AlSe2Te4Y3 [Cmc2_1] (temperature: 900, bands: hse06, carriers: holes, doping: 19) was studied in perturbation theory (r2SCAN), where its ε_inf specified in the AMSET settings equals 8.0.
The (11-20) surface of Al2Ti3Si2O13 [P312] was studied in r²SCAN, where its γ_surf equals 1.10 J/m².
Within Boltzmann equation in r2SCAN+rVV10, GaIrSe3 [P-3m1] is found to have a ratio of coherence conductivity κ_c to total lattice thermal conductivity κ_L at 300 K (BTE with the r2SCAN functional) of 0.00 % and a mean relative phonon linewidth at 300 K (BTE, r2SCAN) of 0.50 %.
CuHfSi2 [P4/nmm] was studied in PBEsol, where its bulk modulus B equals 146 GPa.
Within r2SCAN+D4, ordered Sb2Te0.5S2.5 [Pmn2_1] is found to have a m*_e along the lightest axis of 0.19 m_e, an effective electron mass m_n* in the direction of largest mass of 8.88 m_e, an energy separation to the next conduction band at the CBM of 0.02 eV, a smallest splitting between the lowest and next conduction bands near the conduction band minimum of 0.00 eV, an energy of the lowest opposite-spin conduction state above the conduction band minimum of 0.00 eV and a m_h* along the lightest direction of 0.60 m_e.
Pd3Zn2 [Cmmm] was studied in r²SCAN, where its theoretical density equals 10.53 g cm⁻³, its energy above the lowest-energy combination of other phases equals 27 meV atom⁻¹, its E_coh per atom equals 3.55 eV per atom and its density of states at the Fermi level equals 0.26 per eV per atom.
Within r²SCAN, ZrCdTl6 [P4/mmm] is found to have a total magnetic moment per atom of 0.00 μB/atom.
In the lab, CuN2Nb (R-3m) shows an optical gap of 1.3 eV (optical absorption onset). Within HSE06 with spin-orbit coupling, delafossite CuN2Nb is found to have a calculated band gap E_g of 1.12 eV.